Simulation summary

With rMGGAC, we obtain for NbTaSr4Li6N8 (C2) an average electron effective mass of 0.98 mₑ.
Calculations on LiICl2 (P6_3/mmc) with PBEsol yield a threshold energy for strong absorption (10 per micrometer) of 3.160 eV, an optical reflectivity at a wavelength of 589 nm of 17.13 %, a 589 nm refractive index of 2.409, a k (589 nm) of 0.075, a 193 nm refractive index of 1.688 and a k (193 nm) of 0.145.
With HSE06, we obtain for KTlO (C2/m) an atomic volume of 24.0 Å³/atom. In the lab, KTlO (C2/m) shows a volume of 23.41 Å³/atom (diffraction).
Calculations on USrO4 (R-3m) with HSE06 yield a computed E_gap of 3.57 eV.
Calculations on Ag2InSbSe4 (Ama2) with B1WC (remark: doubtful: it includes the strain energy of another functional's geometry) yield an energy difference ΔE with respect to the I-4 ordered configuration of -7.628 meV atom⁻¹.
With GFN1-xTB (tight binding), we obtain for ordered Ge2.5Si2.5C (Cm) (uniaxial [010] strain of +1.6%) a density of electronic states g(E) within roughly 0.4 eV on either side of the Fermi level of 0.154 states/eV per atom.
With TM, we obtain for Ni2Mg2Si3 (C2/m) (uniaxial [100] strain of -1%) a density of electronic states g(E) within roughly 0.2 eV on either side of the Fermi level of 0.296 states/eV per atom.
With PET-MAD-S 1.6 (machine-learned potential), we obtain for TiCu2N2 (P-3m1) a ΔEf of -0.51 eV atom⁻¹.